Task: estimate the GFN1-xTB (tight binding) result for rhombohedral HfGeSi4N8 [R3m] (-2% biaxial strain in the (10-10) plane).
Answer: theoretical VBM–CBM gap 1.82 eV

Task: estimate the HSEsol result for monoclinic ordered Hf0.25Ti0.75O2 [P2].
Answer: theoretical VBM–CBM gap 4.16 eV

Task: estimate the GLLB-SC result for a two-dimensional structure of HfSSe (+1.6% biaxial strain in its plane).
Answer: theoretical VBM–CBM gap 1.90 eV

Task: estimate the PBE0 result for monoclinic Br2Cl3F3 [Cm].
Answer: theoretical VBM–CBM gap 3.64 eV

Q: What does PBEsol give for ScFeGe [P-62m]?
A: The theoretical VBM–CBM gap is 0.00 eV.

Q: What does r²SCAN give for cubic perovskite potassium nickel trifluoride (remark: doubtful)?
A: The theoretical VBM–CBM gap is 0.00 eV.
In the lab, it shows a band gap of 6.2 eV (cubic perovskite, approximate value).

Q: What does LDA give for monoclinic ordered Ga0.25Al0.75As0.75Sb0.25 [Cm]?
A: The theoretical VBM–CBM gap is 0.84 eV.

Task: estimate the PBE result for hexagonal cadmium(II) sulfide [P6_3mc] (on the lattice of CdSe).
Answer: theoretical VBM–CBM gap 0.79 eV
In the lab, unstrained CdS (P63mc) shows a band gap of 2.42 eV.

Task: estimate the r²SCAN result for L12 Pt3Cd.
Answer: theoretical VBM–CBM gap 0.00 eV

Task: estimate the PBE0@PBE result for orthorhombic SnHf2N4 [Imma] (on the lattice of SnGe2N4).
Answer: theoretical VBM–CBM gap 3.54 eV

Task: estimate the HSE06 result for orthorhombic ordered GaP0.25As0.75 [Amm2].
Answer: theoretical VBM–CBM gap 1.48 eV
In experiments on GaP0.25As0.75 (alloy, F-43m), the band gap is 1.72 eV (film, photoluminescence).

Task: estimate the PBE result for trigonal Pd2AlSi2 [P-3m1].
Answer: theoretical VBM–CBM gap 0.00 eV

Task: estimate the r²SCAN result for trigonal ZrMoN2 [P-3m1] (+1% uniaxial strain along [1-100]).
Answer: theoretical VBM–CBM gap 0.00 eV

Task: estimate the PBE0@PBE result for Zn2SO4 [P2/c] (+1.5% biaxial strain in the (001) plane, other dimensions held).
Answer: theoretical VBM–CBM gap 4.22 eV

Task: estimate the r2SCAN+D3(BJ)-ATM result for trigonal ordered Mg0.25Zn0.75O [P3m1].
Answer: theoretical VBM–CBM gap 1.69 eV
Experimentally, Mg0.25Zn0.75O (alloy, wurtzite, P63mc) has a band gap of 3.8 eV (film, 300 K, optical absorption).

Q: What does HSE06@PBE give for tetragonal ordered NaTa0.5Nb0.5O3 [P4/mmm] (-2% biaxial strain in the (001) plane)?
A: The theoretical VBM–CBM gap is 3.61 eV.

Task: estimate the PW91 result for monoclinic tantalum(V) oxide [Cm] (+0.75% shear strain between [001] and [010]).
Answer: theoretical VBM–CBM gap 3.20 eV
As measured, unstrained Ta2O5 (Amm2) has a band gap of 4.0 eV (powder, diffuse reflectance).

Task: estimate the PBEsol+D3(BJ) result for orthorhombic As3N5 [Imm2] (-1.2% biaxial strain in the (100) plane).
Answer: theoretical VBM–CBM gap 1.05 eV

Task: estimate the PBE result for HfVSiGe [Pmm2].
Answer: theoretical VBM–CBM gap 0.00 eV

Task: estimate the PBE result for hexagonal InGaO3 (+2% biaxial strain in the (0001) plane).
Answer: theoretical VBM–CBM gap 1.40 eV
In experiments on unstrained InGaO3 (β-Ga2O3 type, C2/m), the band gap is 3.3 eV (approximate).

Q: What does PBEsol give for monoclinic HgAlGaS4 [P2] (+4.5% shear strain between [010] and [100])?
A: The theoretical VBM–CBM gap is 1.78 eV.

Task: estimate the HSE06 result for 3C-silicon carbide (+3.6% uniaxial strain along [110]).
Answer: theoretical VBM–CBM gap 2.13 eV
Experiment gives unstrained SiC (3C, F-43m) a band gap of 2.4 eV (indirect, low temperature).

Q: What does LDA give for Pt2CoNiSi4 [Pm] (at 12 GPa)?
A: The theoretical VBM–CBM gap is 0.00 eV.

Q: What does LDA give for a two-dimensional structure of BiSb3S6 (on the lattice of BiSb3Se6)?
A: The theoretical VBM–CBM gap is 0.45 eV.